Simulation summary

Crystal & Symmetry & Case & Theory & Remark & Result & observed \\
\hline
SrCoO$_{6}$I & No. 149 & - & HSE & without LO-TO splitting & highest zone-center phonon 738 cm-1 & - \\
Ag$_{4}$Al$_{4}$S$_{5}$O$_{3}$ & No. 1 & - & HSE & - & volume 18 Å³/atom & - \\
BaPt$_{3}$Ni$_{2}$ & No. 191 & - & rSCAN & - & density of states within about 0.2 eV of the Fermi level 0.810 states/eV per atom & - \\
Na2LaAgI6 & P-3m1 & - & r²SCAN & doubtful & hole mass (harmonic mean over directions) 3.066 m_e & - \\
ZrSn$_{2}$Te$_{6}$ & No. 148 & - & rVV10 & doubtful: it relaxed to a cell whose proportions differ from the given one's by over 8% & formation energy -0.3 eV/atom & - \\
ordered ZnS$_{0.5}$Se$_{0.5}$ & No. 122 & - & DD-RSH-CAM & - & theoretical smallest direct gap 3.326 eV & - \\
In$_{5}$Ga$_{2}$As$_{3}$P$_{4}$ & No. 160 & - & PET-MAD-S 1.6 (machine-learned potential) & - & shear modulus (Hill average) 31.27 GPa; Young's modulus (Hill average) 80.41 GPa; elastic constant C11 108.5 GPa; elastic constant C12 41.58 GPa; elastic constant C13 34.53 GPa; elastic constant C33 125.3 GPa & - \\
ordered In$_{0.5}$Al$_{0.5}$P$_{0.5}$As$_{0.5}$ & No. 17 & - & HSE & - & theoretical band gap 1.9 eV & - \\
Ni6GaAs & P4/mmm & - & r²SCAN & - & formation energy -0.2 eV/atom & - \\
ZnRh$_{3}$ & No. 187 & - & r²SCAN & - & volume 14 Å³/atom & - \\
BaMgS$_{2}$O$_{8}$ & No. 148 & - & SevenNet-0+D3(BJ) (machine-learned potential) & - & elastic constant C44 40.37 GPa; Poisson's ratio (Hill average) 0.241; longitudinal speed of sound in a polycrystal 5.168 km/s; transverse speed of sound in a polycrystal 3.019 km/s; elastic Debye temperature 426.5 K & - \\
fluorite-type strontium chloride & No. 225 & -4.5% equibiaxial strain in (001) & PET-MAD-S 1.6+D3(BJ) (machine-learned potential) & - & mean lattice thermal conductivity at 300 K 4.776 W/(m K); lattice thermal conductivity across the c axis at 300 K 4.889 W/(m K); lattice thermal conductivity along the c axis at 300 K 4.549 W/(m K); mean lattice thermal conductivity at 300 K with a single isotope of each element 4.826 W/(m K) & unstrained SrCl2 (Fm-3m): thermal conductivity 2.11 W/(m K) (ceramic, 300 K, hot-pressed, impure, corrected for 3 vol% TiO2 opacifier), thermal conductivity 2.3 W/(m K) (300 K), thermal conductivity 2.2074 W/(m K) (ceramic, 299.01 K, hot pressed with 3 vol% TiO2, corrected for TiO2 and radiation, radial heat flow) \\
ordered Hf$_{3}$Sc$_{0.5}$In$_{0.5}$N & No. 38 & - & HSE & - & volume 18 Å³/atom & - \\
orthorhombic zinc silicon nitride & - & +0.5% equibiaxial strain in (001) & MACE-MPA-0 (machine-learned potential) & - & energy relative to the unstrained cell 0.716 meV/atom; mean in-plane stress, positive in tension 2.139 GPa & - \\
Ag3VS2Se2 & Cmm2 & - & r²SCAN & - & hole mass (harmonic mean over directions) 0.705 m_e & - \\
Rb$_{3}$AuC$_{4}$N$_{4}$ & No. 161 & in the unit cell of K$_{3}$AuC$_{4}$N$_{4}$ & evGW@r²SCAN & - & theoretical band gap 7.6 eV & - \\
SrAgZnGa & No. 8 & - & r²SCAN & - & density of states within about 0.4 eV of the Fermi level 0.436 states/eV per atom; highest zone-centre vibration of the computed cell 193.1 cm⁻¹ & - \\
hexagonal-diamond germanium & - & -2% [1-100] uniaxial strain & vdW-DF3-opt2 & - & lowest optical phonon at the zone centre (negative if imaginary) 31.04 cm⁻¹ & - \\
KNaCdS$_{2}$ & No. 13 & - & r²SCAN & - & formation energy -1.0 eV/atom & - \\
silicon carbide (SiC) & No. 156 & - & PET-OMAD-S (machine-learned potential) & without LO-TO splitting & highest zone-center phonon 910 cm-1 & SiC (3-layer polytype, F-43m): highest zone-centre phonon 795 cm⁻¹ (Raman) \\
Sr$_{2}$AuZn & No. 38 & - & r²SCAN & - & electron-phonon coupling constant λ 0.333; electrons' mean free path at 300 K 8.615 nm & - \\
TeO3 & R-3c & - & HSE12 & - & volume 11 Å³/atom & volume 11.27 Å³/atom (diffraction) \\
ordered Ba$_{2}$Si$_{0.5}$Ge$_{0.5}$S$_{2}$Se$_{2}$ & No. 6 & - & PET-OMat-S (machine-learned potential) & - & shear modulus (Hill average) 14.23 GPa; Young's modulus (Hill average) 36.25 GPa; highest zone-centre vibration of the computed cell 499.5 cm⁻¹; Poisson's ratio (Hill average) 0.274; longitudinal speed of sound in a polycrystal 3.262 km/s; transverse speed of sound in a polycrystal 1.821 km/s & - \\
YCdInO4 & R3m & on the lattice of ScCdInO4 & rev-vdW-DF2 & - & theoretical band gap 1.3 eV & - \\
Y$_{2}$ZnPt$_{3}$ & No. 166 & in the unit cell of Y$_{2}$ZnNi$_{3}$ & PET-OMat-S (machine-learned potential) & without LO-TO splitting & highest zone-center phonon 322 cm-1 & - \\
Cs$_{2}$MnF$_{2}$Cl$_{4}$ & No. 139 & - & PBEsol+U & - & volume 26 Å³/atom & - \\
ordered In$_{0.5}$Al$_{0.5}$BP$_{2}$ & No. 25 & P = 7.5 GPa & GGA-PBEsol & without LO-TO splitting & highest zone-center phonon 683 cm-1 & - \\
ZrRu$_{2}$In & No. 225 & - & LDA & - & volume 16 Å³/atom & - \\
Tl$_{4}$H$_{4}$Te$_{3}$Se & No. 1 & - & HSE06+D3 & - & mean distance from Te to its 9 nearest neighbours 3.417 Å & - \\
ordered Ba$_{0.5}$Ca$_{0.5}$MoO$_{4}$ & No. 82 & - & r²SCAN & doubtful & hole mass (harmonic mean over directions) 2.572 m_e & - \\
Cu$_{2}$MnGeS$_{2}$Te$_{2}$ & No. 42 & - & SevenNet-l3i5 (machine-learned potential) & - & volume 23 Å³/atom & - \\
chromium(II) sulfide (CrS) & No. 194 & in the unit cell of CrSe & GGA-PBEsol & - & magnetic moment 1.8 μB/atom & - \\